Simulation summary

YCo$_2$Ge$_2$ (space group No. 139)
functional: PET-OMat-S (machine-learned potential)
mean atomic volume: 15.9 Å³/atom

cubic PbTiO$_3$
functional: GGA-PBEsol
mean atomic volume: 12.0 Å³/atom
experimental value: PbTiO3 (P4mm): volume = 12.66 Å³/atom (90 K, diffraction)

Ga2NP (space group P3m1)
functional: GGA-PBEsol
mean atomic volume: 15.5 Å³/atom

Pb$_2$BiTaS$_6$ (space group No. 12)
functional: GGA-PBE
mean atomic volume: 25.5 Å³/atom

zinc-blende BeO, -1.6% biaxial strain parallel to (111)
functional: WC
mean atomic volume: 6.7 Å³/atom
experimental value: unstrained BeO (P63mc): volume = 6.90 Å³/atom (diffraction)

InBSb$_2$ (space group No. 156)
functional: PET-OMat-S (machine-learned potential)
mean atomic volume: 25.9 Å³/atom

W$_2$MoN$_3$ (space group No. 156)
functional: PET-OMAD-S (machine-learned potential)
mean atomic volume: 11.5 Å³/atom

ScInAlN$_3$ (space group No. 156), [1-100] axis strained uniaxially by -3%
functional: LDA
mean atomic volume: 10.3 Å³/atom

Ge2STe (space group R3m)
functional: MACE-MPA-0 (machine-learned potential)
mean atomic volume: 24.7 Å³/atom

SrAl$_2$Si$_2$ (space group No. 164)
functional: PET-OMat-S (machine-learned potential)
mean atomic volume: 22.9 Å³/atom

β-CuCl, [1-100] axis strained uniaxially by -2%
functional: GFN1-xTB (tight binding)
mean atomic volume: 20.8 Å³/atom
experimental value: unstrained CuCl (P63mc): volume = 21.25 Å³/atom (diffraction)

wurtzite GaAs (space group No. 186)
functional: GGA-PBEsol
mean atomic volume: 23.0 Å³/atom
experimental value: GaAs (F-43m): volume = 22.59 Å³/atom (diffraction)

PbSiGe$_2$ (space group No. 25)
functional: LDA
mean atomic volume: 24.6 Å³/atom

cubic CdS (space group No. 216), +1.5% biaxial strain parallel to (111)
functional: GGA-PBEsol
mean atomic volume: 25.2 Å³/atom
experimental value: unstrained CdS (F-43m): volume = 24.81 Å³/atom (diffraction)

MgSiN$_2$ (space group No. 187)
functional: PET-MAD-S 1.6 (machine-learned potential)
mean atomic volume: 13.4 Å³/atom

Ru$_4$Ge$_3$Sn (space group No. 146), +2.4% biaxial strain parallel to (0001)
functional: vdW-DF-cx
mean atomic volume: 15.7 Å³/atom

InSe (space group Pnnm), started as Pnnm
functional: GGA-PBEsol
mean atomic volume: 25.3 Å³/atom

FeCoNi (space group No. 107), +1% biaxial strain parallel to (100)
functional: SevenNet-0 (machine-learned potential)
mean atomic volume: 11.1 Å³/atom

HfMoB$_4$ (space group No. 47)
functional: MACE-MPA-0 (machine-learned potential)
mean atomic volume: 9.4 Å³/atom

La$_3$YO$_6$ (space group No. 156)
functional: GGA-PBE
mean atomic volume: 16.0 Å³/atom

In$_6$As$_3$SbP$_2$ (space group No. 157)
functional: GFN1-xTB (tight binding)
mean atomic volume: 28.3 Å³/atom

MgCdTe$_2$ (space group No. 160)
functional: PBE+D3(BJ)
mean atomic volume: 34.1 Å³/atom

AlPt (space group No. 166)
functional: GGA-PBEsol
mean atomic volume: 14.7 Å³/atom

H$_2$Mg$_2$SiO$_5$ (space group No. 44)
functional: r²SCAN
mean atomic volume: 11.5 Å³/atom

PbSn (space group No. 194)
functional: WC
mean atomic volume: 31.7 Å³/atom

B2AsSb (space group P3m1)
functional: SevenNet-0 (machine-learned potential)
mean atomic volume: 16.2 Å³/atom

BiSb$_3$Se$_6$ (space group No. 160)
functional: PET-OMat-S+D3(BJ) (machine-learned potential)
mean atomic volume: 26.9 Å³/atom

SnSiO$_4$ (space group No. 109), -1.2% biaxial strain parallel to (001)
functional: r²SCAN
mean atomic volume: 9.8 Å³/atom

Cs$_6$CdZnBr$_{10}$ (space group No. 121), +3% biaxial strain parallel to (001)
functional: PET-OMAD-S (machine-learned potential)
mean atomic volume: 39.6 Å³/atom

ScTaIn$_2$As$_2$ (space group No. 22), +0.75% biaxial strain parallel to (001)
functional: SevenNet-l3i5 (machine-learned potential)
mean atomic volume: 19.8 Å³/atom

CdTe
functional: Stillinger-Weber (force field)
mean atomic volume: 34.0 Å³/atom
experimental value: volume = 34.01 Å³/atom (diffraction)

Pt$_3$Fe (space group No. 123), +3.6% biaxial strain parallel to (001)
functional: MEAM (force field)
mean atomic volume: 14.4 Å³/atom
experimental value: unstrained Pt3Fe (Pm-3m): volume = 14.42 Å³/atom (diffraction)